Formula  Space group  System  Method  Remark  Result  expt.
CsHF₂  I4/mcm  -  SevenNet-0 (machine-learned potential)  -  volume per atom 19 Å³/atom  -
CoAuAgGa  P4mm  -  GGA-PBEsol  -  B0 146 GPa  -
beta-Lu₂Si₂O₇  -  (110) surface, 10.6 Å film  GGA-PBEsol  -  nearest-neighbor distance averaged over all atoms 1.737 Å; extent of the slab's atomic coordinates along the surface normal 9.577 Å; min. internuclear distance 1.628 Å  -
GaBSb₂  R3m  (112̄0) surface, 4.0 Å film  GGA-PBEsol  -  electron affinity (EA) 4.2 eV  -
TiTaAlC  P-3m1  -  GGA-PBE  -  unit-cell parameter a 3.082 Å; unit-cell edge length c 13.86 Å; density 7.804 g cm⁻³; nearest-neighbor distance averaged over all atoms 2.329 Å; min. internuclear distance 2.114 Å  -
spinel Co₂SiO₄  -  -  HSE03  -  magnetic moment 0.9 Bohr magnetons per atom  -
Ga2AlAs3  Cm  -  r²SCAN  doubtful: it includes the strain energy of another functional's geometry  formation enthalpy -0.5 eV atom⁻¹  -
Ga₂TeSe  R3m  -  PBE+D3(BJ)  -  formation enthalpy -0.4 eV atom⁻¹  -
GaAlO3  -  (100) film, about 12 Å thick (on the ordered crystal's own axes)  r²SCAN  -  theoretical band-gap energy 3.6 eV  -
Mn₂Fe₃Co₃  R3̄m  -  GGA-PBEsol  -  D(E) averaged from about 0.4 eV below to about 0.4 eV above EF 1.019 states/eV per atom; spin polarization around the Fermi energy 20.47 %; maximum local spin moment 2.530 μ_B; ΔH_mix relative to MnFe₃ (R3̄m) and MnCo₃ (R3̄m) -35.49 meV/atom  -
SnSiC₂  P6₃mc  neutral silicon-on-tin antisite defect (SiSn), 32-atom cell, from the pure elements  r²SCAN  doubtful: it includes the strain energy of another functional's geometry  ΔEf -2.0 eV  -
FeNi  R3̄m  (112̄0) surface, 6.3 Å film  SevenNet-l3i5 (machine-learned potential)  -  surface energy γ 1.9 J m-2  -
TaNb₂P₃  Cm  neutral niobium vacancy defect (VNb) (site 4 of 4), 36-atom cell  GGA-PBEsol  -  average outward displacement of the defect's nearest neighbors -0.054 Å; max. displacement of host atoms 0.092 Å  -
Ru₄AsP  P4mm  tin incorporated on the arsenic sublattice (SnAs), 1 in 4  revTPSS  -  D(E) averaged from about 0.4 eV below to about 0.4 eV above EF 0.984 states/eV per atom  -
Ge  I4/mmm  (100) surface, 10.3 Å film, hydrogen-capped  GGA-PBE  -  E_vac − E_VBM 4.5 eV  -
SnSi₅  P3m1  (112̄0) surface, 4.0 Å film, hydrogen-capped  HSEsol  -  theoretical lowest direct bandgap 2.732 eV  -
Pb₃SSe₂  Immm  (100) surface, 8.5 Å film  HSE  -  electron affinity (EA) 3.3 eV  -
Co  Fd3̄m  (001) surface, 4.3 Å film  GGA-PBE  -  theoretical band-gap energy 0.0 eV  bulk Co (phase not stated): band gap 0 eV (a metal, no gap)
SnCd2Se2Te  P3m1  P substituting for Se (next to 3 Cd and 3 Sn), 1 in 8  GGA-PBE  -  D(E) averaged from about 0.4 eV below to about 0.4 eV above EF 0.192 states/eV per atom  -
Al₅SbP₃As  P1  -  GGA-PBE  -  directionally averaged hole effective mass (harmonic mean) 0.301 m₀; ΔH_mix relative to Al₅P₄As (I4̄) and Al₅Sb₄As (I4̄) 23.40 meV/atom  -
CoNiSi₄  C2/m  (100) surface, 18.5 Å film  r2SCAN+rVV10  -  D(E) averaged from about 0.2 eV below to about 0.2 eV above EF 0.181 states/eV per atom  -
SrPtGe₃  I4mm  (100) surface, 6.7 Å film  LDA  doubtful: it includes the strain energy of another functional's geometry  surface energy γ 1.0 J m-2  -
WMo2S3Se3  Cm  -  GLLB-SC  -  theoretical lowest direct bandgap 1.812 eV  -
TaWMo  I4mm  neutral tantalum vacancy defect (VTa), 27-atom cell, from the pure elements  PET-OMAD-S (machine-learned potential)  -  ΔEf 4.4 eV  -
InGa₃N₄  P6₃mc  neutral gallium interstitial (Gaᵢ), 48-atom cell  r2SCAN+rVV10  -  theoretical largest eigenvalue gap in the neighborhood of the Fermi level 1.318 eV; theoretical occupied-unoccupied gap 0.000 eV  InGa3N4 (alloy, P63mc): band gap 2.55 eV (film, 105 nm, 295 K, optical transmission)
CsYCdSe₃  Cmcm  -  GGA-PBEsol  -  unit-cell parameter a 4.221 Å; unit-cell parameter b 15.86 Å; unit-cell edge length c 10.97 Å  a = 4.239, b = 15.819, c = 11.064 Å (153 K, diffraction, on the paper's own axes)
W₂Se₃Te  C2/m  2D form, 1 layer  MACE-MPA-0+D3(BJ) (machine-learned potential)  -  formation enthalpy -0.4 eV atom⁻¹  -
Hf₂Sn₂Te₃SSe₄  P1  -  GGA-PBE  -  formation enthalpy -0.5 eV atom⁻¹  -
MoWSi₄  P4/nmm  (100) surface, 4.8 Å film  PET-MAD-S 1.6 (machine-learned potential)  -  surface energy γ 2.8 J m-2  -
wurtzite BN  -  (112̄0) surface, 6.4 Å film  GGA-PBE  -  E_vac − E_VBM 6.5 eV  -
BiSbS₃  Pnma  -  HSE06@PBE  -  theoretical lowest direct bandgap 1.677 eV  -
Au  Fm-3m  (001) surface, 4.1 Å film  GGA-PBEsol  -  nearest-neighbor distance averaged over all atoms 2.843 Å; extent of the slab's atomic coordinates along the surface normal 1.980 Å; min. internuclear distance 2.843 Å  -